rhombohedral CdS (No. 160), (11-20) facet, 6.2 Å thin film by TASK => electron affinity 2.89 eV [experiment: CdS (P63mc): electron affinity 4.8 eV (single crystal, photoemission)]
SrCa4S5 (C2/m), (100) surface, 5.8 Å film by mTASK => electron affinity 0.56 eV
Sb2Te5 (C2/m), sheet, 1 layer by rVV10 => electron affinity 4.42 eV
Ga2Al3As5 (Cm), (010) surface, 6.0 Å film by vdW-DF3-opt2 => electron affinity 5.05 eV
AgPbAsS3 (P21/c), (001) surface, 7.3 Å film by TASK => electron affinity 2.93 eV
monoclinic SrCuTaS4 (No. 11), (110) facet, 9.2 Å thin film by r²SCAN => electron affinity 4.61 eV
YFBr2, 2D sheet by r²SCAN+rVV10 => electron affinity 3.52 eV
TlInSe, (100)-cut slab, about 11 Å thick, orientation given in the ordered crystal's axes, with potassium in place of the outermost thallium by PBEsol => electron affinity 2.02 eV
BeZnS2 (Cm), (010) surface, 9.0 Å film by r²SCAN => electron affinity 3.26 eV
monoclinic Ga6PAs5 (No. 8), (010) facet, 17.9 Å thin film by r²SCAN => electron affinity 4.00 eV
monoclinic PtAgO2 (No. 12), (110) facet, 8.8 Å thin film by HSE06 => electron affinity 5.71 eV
rhombohedral NaLaSe2 (No. 166), (10-10) facet, 12.5 Å thin film by HSE06 => electron affinity 2.58 eV
CdHgZn2Te4 (Cm), (010) surface, 11.1 Å film by HSE12 => electron affinity 3.52 eV
AcTlI, neutral vacancy on the iodine sublattice (V_I) in a sheet, calculated in a cell of 24 atoms by PBEsol (remark: doubtful) => electron affinity 3.56 eV
trigonal ordered Hg0.25Zn0.75S (No. 156), (11-20) facet, 7.7 Å thin film by LDA => electron affinity 4.30 eV
hexagonal YAlCO (No. 186), (11-20) facet, 5.1 Å thin film by PBEsol => electron affinity 2.90 eV